Calculated properties

With DFT (PBE), we obtain for YTaO4 (space group P-4m2) a frequency of the lowest Γ-point optical mode (negative values denote imaginary frequencies) of -175.5 cm-1, a one-third of the trace of the high-frequency dielectric tensor of 5.815, a long-wavelength index of refraction (isotropic average) of 2.411 and an optical birefringence (extraordinary minus ordinary) of -0.282. Calculations on Bi3Te2Se (space group P3m1) (under uniaxial strain of -1.5% in the [1-100] direction) with PBE+D3(BJ) yield a mean transverse strain ε_trans of 0.520 %. Calculations on Hg4SSe2Te (space group P3m1) (lattice fixed to that of Cd4SSe2Te) with DFT (PBEsol) yield an average nearest-neighbour interatomic distance of 2.616 angstrom and an average distance from the Hg site to its 4 nearest neighbors of 2.654 angstrom. With PBE+U, we obtain for MgTiO3 (space group P4mm) an effective mass of electrons of 0.52 m₀. Calculations on Ga3AlAs4 (space group Cm) with DFT (PBEsol) (remark: without LO-TO splitting) yield a top zone-centre optical mode of 358 cm-1. With PET-OMat-S (machine-learned potential), we obtain for YSc3InN5 (space group Cmmm) an isotropic aggregate VS of 4.724 km s⁻¹ and an elastic Debye temperature θD of 669.5 K. With DFT (PBEsol), we obtain for Ca3VO4 (space group Pm-3m) an isotropic aggregate VS of 4.739 km s⁻¹ and an elastic Debye temperature θD of 674.9 K. With DFT-LDA, we obtain for ScYN2 (space group P4/mmm) a frequency of the lowest Γ-point optical mode (negative values denote imaginary frequencies) of -122.6 cm-1. With rev-vdW-DF2, we obtain for AuBiS2 (space group P3m1) a ΔEf of -0.03 eV/atom. Calculations on GaAl2PAs2 (space group P3m1) (+2% biaxial strain in the (0001) plane) with PBE0@PBE yield a computed lowest direct band-gap energy E_dir of 2.548 eV. With DFT (PBEsol), we obtain for NaSb (space group P4/mmm) a density of electronic states g(E) within roughly 0.2 eV on either side of the Fermi level of 0.303 states/eV per atom and a mean Fermi speed of 11.76 10⁵ m/s. As measured, unstrained Cs2PdCl6 (Fm-3m) has a highest zone-centre phonon of 338 cm⁻¹ (powder, far-infrared ATR peak). With PET-OMAD-S (machine-learned potential), we obtain for vacancy-ordered double perovskite Cs2PdCl6 (space group Fm-3m) (on the lattice of Cs2PdBr6) (remark: without LO-TO splitting) a top zone-centre optical mode of 332 cm-1. Calculations on WMo3S8 (space group P-6m2) (+2% biaxial strain in the (0001) plane) with PBE+D3(BJ) yield a strain component in the direction normal to (0001) of -0.660 %. Calculations on KSrCO3F (space group P-6m2) with DFT (PBE) (remark: without LO-TO splitting) yield a top zone-centre optical mode of 1398 cm-1. With DFT (PBEsol), we obtain for Mn2GeMoO7 (space group Cm) an average volume per atom of 12.8 Å³/atom. Calculations on In3Al4NAs6 (space group R3m) with PET-OMAD-S+D3(BJ) (machine-learned potential) (remark: without LO-TO splitting) yield a top zone-centre optical mode of 526 cm-1. With DFT-LDA, we obtain for W2SSe3 (space group P-3m1) (P-3m1-ordered, unlike-pair fraction 20%) (remark: doubtful: it includes the strain energy of another functional's geometry) a ΔEf of -0.65 eV/atom. Calculations on AlB7N8 (space group Cmm2) (-1.5% [100] uniaxial strain, lateral dimensions fixed) with HSE06@PBE yield a computed band-gap energy of 5.38 eV. With optB88-vdW, we obtain for Ti4NbN5 (space group I4/mmm) (lattice fixed to that of Hf4NbN5) (remark: doubtful) a density of electronic states g(E) within roughly 0.2 eV on either side of the Fermi level of 0.539 states/eV per atom. With DFT (PBE), we obtain for TlInAsCl (space group Fmmm) a ΔEf of -0.37 eV/atom. Calculations on Ba2SbTaS6 (space group R-3) with PET-OMat-S (machine-learned potential) yield a second-order elastic constant C11 of 83.38 GPa, a second-order elastic constant C12 of 65.39 GPa, a second-order elastic constant C13 of 41.97 GPa, a second-order elastic constant C33 of 79.41 GPa and a second-order elastic constant C44 of -6.21 GPa. Calculations on L12 Fe3Ni (space group Pm-3m) with DFT (PBE) yield a density of electronic states g(E) within roughly 0.2 eV on either side of the Fermi level of 1.338 states/eV per atom, a mean Fermi speed of 2.717 10⁵ m/s, a degree of spin polarisation around EF of 3.06 % and a maximum site-projected spin moment of 2.032 μ_B. Calculations on Pd3Ag3Sn2 (space group Pmm2) with MACE-MPA-0 (machine-learned potential) (remark: without LO-TO splitting) yield a top zone-centre optical mode of 157 cm-1. With DFT (PBE), we obtain for Ho2V6Ni6P7 (space group P-6) an a of 9.343 angstrom and a c of 3.659 angstrom.